Calculations on alpha-silicon nitride with DFT (PBEsol) yield a unit-cell edge length a of 7.795 angstrom, a c lattice constant of 5.650 angstrom, a D_calc of 3.134 g cm⁻³, an avg. NN distance r_NN of 1.737 angstrom, a shortest center-to-vertex distance in the N coordination polyhedron of 1.731 angstrom and a first-shell N bond distance (max.) of 1.758 angstrom. In experiments on Si3N4 (P31c), a = 7.75, c = 5.618 Å (α) and the density is 3.2 g/cm³ (α, 300 K).
With DFT (PBEsol), we obtain for fct CoPt (NSP calculation) a unit-cell edge length a of 2.649 angstrom, a c lattice constant of 3.592 angstrom, a D_calc of 16.73 g cm⁻³ and an avg. NN distance r_NN of 2.595 angstrom. When CoPt (P4/mmm) is measured, a = 2.691, c = 3.684 Å (diffraction). When CoPt (phase not stated) is measured, the density is 15.7 g/cm³ (X-ray density).